Computed values

Cs2RbBiF6 [P21/c] was studied in r2SCAN meta-GGA, where its K0 equals 30 GPa.

Within r2SCAN meta-GGA, fergusonite terbium orthoniobate is found to have a K0 of 152 GPa.

Within r2SCAN+rVV10, SrCaTi2O6 [Pmn21] (spin-paired calculation) is found to have a K0 of 178 GPa.

Within r2SCAN+rVV10, chalcopyrite zinc silicon diphosphide is found to have a K0 of 96 GPa. When ZnSiP2 (I-42d) is measured, the bulk modulus is 97.5 GPa (powder).

Within r2SCAN meta-GGA, B2 thorium monotelluride is found to have a K0 of 87 GPa. In experiments on it, the bulk modulus is 102 GPa (high-pressure X-ray diffraction).

Within r2SCAN meta-GGA, Y2BiIn3O9 [P63cm] is found to have a K0 of 152 GPa.

Within r2SCAN meta-GGA, ZrCuGe [Pnma] is found to have a K0 of 146 GPa.

Within r2SCAN meta-GGA, cuprite red copper oxide is found to have a K0 of 127 GPa. Experimentally, it has a bulk modulus of 110 GPa (cuprite, 300 K, adiabatic).

CsRaSb [Pnma] was studied in r2SCAN+rVV10, where its K0 equals 16 GPa.

Fe5Co4Si3 [P3m1] was studied in r2SCAN meta-GGA, where its K0 equals 244 GPa.

CdZn(CO3)2 [P-1] was studied in r2SCAN meta-GGA, where its K0 equals 117 GPa.

Within r2SCAN+rVV10, barium cyanate [R-3] is found to have a K0 of 52 GPa.